Within r2SCAN+rVV10, PtS2 in P-3m1 (-1% biaxial strain in the (0001) plane) (remark: doubtful: it relaxed to a cell whose proportions differ from the given one's by over 8%) is found to have a lowest zone-center optical phonon frequency (negative if imaginary) of 305.6 cm⁻¹.
Within LAK, B2NP in P-3m1 is found to have an average DOS within approximately ±0.2 eV of the Fermi level of 0.265 states/eV per atom.
Within PBE, HfSiO in P4/nmm (remark: doubtful) is found to have an average DOS within approximately ±0.2 eV of the Fermi level of 0.145 states/eV per atom.
Within PET-OMat-S (machine-learned potential), Mo2N in I4_1/amd (ε_biax = +2% in the (110) plane) is found to have a volume of 12.3 Å3/atom. Experimentally, unstrained Mo2N (I41/amd) has a volume of 11.76 Å³/atom (diffraction).
In3Sc2YN6 in Cm was studied in PET-OMat-S (machine-learned potential), where its volume equals 12.8 Å3/atom.
1T-TiSe2 in P-3m1 (+1% biaxial strain in the (0001) plane) was studied in rev-vdW-DF2, where its lowest zone-center optical phonon frequency (negative if imaginary) equals 138.0 cm⁻¹.
Within PBEsol, AlSc2N3 in Imm2 is found to have a lowest zone-center optical phonon frequency (negative if imaginary) of 174.1 cm⁻¹, a mean high-frequency relative permittivity of 6.256 and a directionally averaged long-wavelength refractive index of 2.501.
Within PBEsol+D3, AlGa2N3 in Cm is found to have a volume of 11.3 Å3/atom.
NiPdRu2Si4 in Pm was studied in PBEsol, where its mean distance d_avg of the 10 nearest atoms from the Ru site equals 2.608 Å.
Within PBE0@PBE, Si2CO6 in C2 (ε_biax = -0.5% in the (001) plane) is found to have a computed band gap Eg of 9.25 eV.
Within PBEsol, L10 PdCo (ferromagnetic (110) planes stacked antiferromagnetically) is found to have an average DOS within approximately ±0.4 eV of the Fermi level of 2.250 states/eV per atom and a largest local magnetic moment (spin contribution) of 1.536 Bohr magnetons. In the lab, PdCo (phase not stated) shows an ordered moment of 1.97 μB (for Co, neutron diffraction).
FeCr3O6 in R3 was studied in MACE-MPA-0 (machine-learned potential), where its isotropic shear modulus μ (Hill approximation) equals 78.85 GPa, its Young's modulus (Voigt–Reuss–Hill average) equals 198.1 GPa, its C11 equals 238.7 GPa, its C12 equals 87.45 GPa, its C13 equals 85.36 GPa and its C33 equals 223.7 GPa.